First-principles data

| compound | space group | case | theory | remark | ionization potential [eV] | measured |
|---|---|---|---|---|---|---|
| In2SeS | R3m | sheet, 1 layer | RPBE+D3 | doubtful | 6.23 | - |
| BaHfS3 | P3m1 | (11-20) surface, 8.9 Å film | r2SCAN+rVV10 | - | 4.44 | - |
| GeS2 | No. 137 | 2D sheet, 2 layers | PBE+D3(BJ) | - | 5.63 | - |
| ordered Cd0.5Mg0.5Te (11-20) surface | No. 156 | 9.1 Å film | PBEsol | - | 5.67 | - |
| chalcopyrite InCuS2 (110) surface | - | 7.9 Å film | PBEsol | - | 5.16 | InCuS2 (I-42d): ionisation energy = 5.05 eV |
| C | - | substitutional As in a sheet, 1 in 32 | PBE | doubtful | 4.28 | - |
| α-GeSe | - | 2D sheet, 3 layers | rVV10 | - | 4.81 | GeSe (orthorhombic (GeS-type, Pnma)): ionisation energy = 5.47 eV (photoemission) |
| GeSiN2O (010) surface | No. 8 | 6.0 Å film | PBE+D3(BJ) | - | 6.44 | - |
| ordered Hf0.5Zr0.5S2 | No. 12 | 2D sheet, 1 layer | r2SCAN+D3(BJ) | - | 6.74 | - |
| Ga3Te2Se | No. 12 | 2D sheet, 2 layers | revPBE+D3(BJ) | - | 4.96 | - |
| GaInSSe | No. 160 | 2D sheet, 3 layers | r2SCAN+rVV10 | doubtful | 5.83 | - |
| wurtzite AlN (10-10) surface | - | 16.2 Å film | SCAN | - | 5.88 | AlN (P63mc): ionisation energy = 9.5 eV (air-exposed epitaxial film, unchanged after sputter and anneal, synchrotron ARUPS) |
| Ti2N2O (010) surface | No. 36 | 12.0 Å film | PBEsol | - | 4.66 | - |
| ScSbSeSTe | - | 2D sheet | RPBE | doubtful | 6.02 | - |
| BiSrS2F | No. 129 | 2D sheet, 1 layer | HSE06@PBE | - | 5.37 | - |
| Al2In3As2Sb3 (100) surface | No. 44 | 8.9 Å film | PBE | - | 4.65 | - |